In$_{2}$GaTe$_{2}$Se (space group Imm2) | HSE06 (remark: doubtful: it includes the strain energy of another functional's geometry) | ΔE$_{f}$ -0.34 eV atom⁻¹
NbS$_{2}$F$_{2}$ (space group P$\bar{1}$), nanosheet, 1L nanosheet | PET-MAD-S 1.6+D3(BJ) (machine-learned potential) | ΔE$_{f}$ -2.06 eV atom⁻¹
Ga3BN4 (space group P-43m) | PBEsol+D3 | ΔE$_{f}$ -0.59 eV atom⁻¹
GeS$_{2}$ (space group Pc) | MACE-MPA-0 (machine-learned potential) | ΔE$_{f}$ -0.34 eV atom⁻¹ [measured: GeS2 (P21/c): formation enthalpy = -125 kJ/mol, or -0.431 eV per atom (at 298 K, by fluorine bomb calorimetry)]